## gadolinium hexaboride (Pm-3m)
vdW-DF3-opt2 results
spin magnetic moment of Gd: 6.77 Bohr magnetons
lab value: ordered moment 6.9 μB (for Gd, neutron diffraction)